Crystal	Space group	Case	Method	Remark	Result	experimental value
diamond cubic Si	Fd-3m	(111) surface, 9.4 Å film, hydrogen-capped	hybrid DFT (HSE06)	-	theoretical direct band gap 2.544 eV	bulk Si (Fd-3m): smallest direct gap = 3.4 eV (298 K, at Γ)
ε-Ti2N	-	neutral nitrogen vacancy, Ti-rich limit, 24-atom supercell	DFT (r2SCAN)	-	formation energy E_f 0.18 eV	-
B6O	R-3m	-	SCAN	doubtful: it includes the strain energy of another functional's geometry	ΔH_f -0.77 eV atom⁻¹	-
orthorhombic ScGaAlN3	Imm2	-	hybrid DFT (HSE06)	-	theoretical direct band gap 3.334 eV	-
Ta2NbGe6	-	(001) film, about 14 Å thick ({0001} on the underlying hexagonal axes)	DFT (r2SCAN)	-	electron work function 4.46 eV	-
trigonal Mo2S3Se	P3m1	neutral sulfur-on-molybdenum antisite defect (next to 6 S), simulation box of 24 atoms	PBE+D3(BJ)	doubtful: the moment doesn't fit the electron count, so bands are partly filled on this k-mesh	total spin moment per cell 0.856 Bohr magnetons; maximum atom-resolved spin moment 0.146 Bohr magnetons	-
cubic SnPb3Se4	Pm-3m	neutral tin-on-selenium antisite defect (next to 4 Pb and 2 Sn), 32-atom supercell, referenced to the pure elements	PET-OMAD-S (machine-learned potential)	-	formation energy E_f 1.84 eV	-
PdNb2S3Se3	-	neutral selenium vacancy (site 1 of 3) in a sheet, 27-atom supercell, referenced to the pure elements	DFT-PBEsol	-	formation energy E_f 2.23 eV	-
ReO3-type AlF3	-	neutral aluminum vacancy, Al-rich limit, 32-atom supercell	MACE-MPA-0 (machine-learned potential)	-	formation energy E_f 17.29 eV	-
antifluorite Li2O	-	-	HSE06@PBE	-	theoretical direct band gap 7.143 eV	-
monoclinic CdZnCl4	C2/m	-	PBE+D3(BJ)	without LO-TO splitting	highest Γ-point phonon frequency 240 cm^-1	-
monoclinic Pt3Ge(010) surface	C2/m	7.8-Å-thick slab	DFT-PBE	-	electron work function 5.24 eV	-
Al2InAs3	Cmc21	-	DFT-PBEsol	-	excess enthalpy over a mechanical mixture of P3m1 InAs and P3m1 AlAs -1.038 meV atom⁻¹	-
cubic Sc2PtZn(110) surface	Fm-3m	9.3-Å-thick slab	DFT-PBEsol	-	density of electronic states g(E) within roughly 0.2 eV on either side of the Fermi level 0.772 states/eV per atom	-
AlBN2	-	film with its surfaces parallel to the (11-20) planes, roughly 8 Å in thickness, a {110} face of the cubic parent, outermost aluminum substituted with scandium	DFT-PBEsol	-	theoretical direct band gap 1.917 eV	-
MnCoPtNi	-	film with its surfaces parallel to the (110) planes, around 8 Å in thickness, indices relative to the ordered structure's axes, outermost Mn exchanged for W	DFT-PBEsol	-	electron work function 5.27 eV	-
cubic Ni	Fm-3m	-	revPBE	-	magnetic moment 0.61 Bohr magnetons per atom	saturation moment per atom = 0.616 μB (near 0 K)
tetragonal CsTlClI(110) surface	P4mm	17.1-Å-thick slab	DFT (r2SCAN)	doubtful: it includes the strain energy of another functional's geometry	surface energy per unit area 0.09 J/m2	-
rhombohedral ScBi2AlO6	R-3	-	mBJ	-	theoretical largest energy gap near the Fermi level 3.639 eV; theoretical gap between the highest occupied and lowest unoccupied levels 3.639 eV	-
orthorhombic NiGe	Pnma	-	DFT-PBEsol	-	length of lattice vector a 5.294 Å; lattice parameter b 3.465 Å; c lattice constant 5.722 Å; ρ 8.309 g/cm3; mean nearest-neighbor separation 2.324 Å; shortest interatomic distance d_min 2.324 Å	a = 5.4, b = 3.45, c = 5.85 Å (powder, X-ray diffraction, on the paper's own axes)
trigonal Zn2SSe(11-20) surface	P3m1	7.9-Å-thick slab	HSE06@PBE	-	theoretical E_gap 3.32 eV	-
monoclinic Ta3NbP4	C2	-	PET-MAD-S 1.6 (machine-learned potential)	-	volume per atom 15.8 Å³/atom	-
vacancy-ordered double perovskite Rb2SnBr6	-	-	DFT (r2SCAN)	-	volume per atom 34.5 Å³/atom	-
CdCl2-type NiI2	R-3m	sheet, 4 layers	DFT (LDA)	not the ground state	magnetic moment 0.63 Bohr magnetons per atom	-